Calculations on TiRuAl intermetallic (Cmcm) with AM05 yield an atomic volume of 14.9 A^3/atom. With PBEsol, we obtain for Pt$_{2}$Pd$_{2}$Zn intermetallic (C2/m) an atomic volume of 14.5 A^3/atom. Calculations on Al$_{3}$CoGeSc$_{3}$Si (P-6) with MACE-MPA-0 (machine-learned potential) yield an atomic volume of 16.6 A^3/atom. With HISS, we obtain for Lu6NbO12 (R-3) an atomic volume of 12.7 A^3/atom. Calculations on MoS$_{5}$TeV$_{2}$ (P3m1) with r²SCAN+D3(BJ) yield an atomic volume of 18.7 A^3/atom. Calculations on Mo3IrPt2 (P4/mmm) with r2SCAN yield an atomic volume of 15.0 A^3/atom. Experiment gives unstrained AlRu (Pm-3m) a volume of 13.39 Å³/atom (diffraction). With PET-MAD-S 1.6 (machine-learned potential), we obtain for B2 AlRu (Pm-3m) (+0.5% biaxial strain in the (110) plane) an atomic volume of 13.3 A^3/atom. With PBEsol, we obtain for platinum nickel silicide (Pt$_{5}$NiSi$_{3}$) (Amm2) an atomic volume of 13.8 A^3/atom.